Computed values

La2PTe (R-3m) was studied in PBEsol, where its C$_{13}$ equals 54.24 GPa, its C$_{33}$ equals 103.2 GPa, its C$_{44}$ equals 56.71 GPa, its free-carrier plasma energy averaged over all directions equals 3.517 eV, its intraband plasma frequency ω$_{p}$ (E ∥ ab) equals 3.847 eV and its intraband plasma energy for polarisation parallel to the c axis equals 2.741 eV.
Within HSE06, Hg3 Te4 Zn1 (Pm) (ε_[100] = -1.2%, uniaxial) is found to have a calculated bandgap of 0.4 eV.
Co1 Si2 (Cmce) was studied in r2SCAN, where its electronic density of states near the Fermi level (within about 0.4 eV) equals 0.275 states/eV per atom.
Ag1 Mg1 O4 Sb1 (I$\bar{4}$) was studied in TM, where its calculated E$_{g}$ (direct) equals 1.130 eV.
Within PBEsol, In5 Pd2 Sr1 (Immm) is found to have a transverse elastic wave velocity in the polycrystal of 1.900 km/s and a θ$_{D}$ from the mean sound velocity of 222.5 K.
Within rMGGAC, zinc-blende MgTe ((001) in-plane biaxial strain of -0.8%) is found to have a calculated bandgap of 3.6 eV. Measurements on unstrained MgTe (F-43m) find a band gap of 3.5 eV (quoted in the Experimental column of Table 1).
Within r²SCAN+D3(BJ), Al1 Ga1 S2 Te1 (Cmc2$_{1}$) (remark: doubtful: the cell and its end members may not have kept one structure) is found to have an excess enthalpy over a mechanical mixture of Cmc21 GaAlS$_{3}$ and Cmc21 GaAlTe$_{3}$ of 68.85 meV/atom.
Within HSE06, Ba1 Ca1 O4 Sr2 (Cmmm) is found to have a calculated bandgap of 4.2 eV.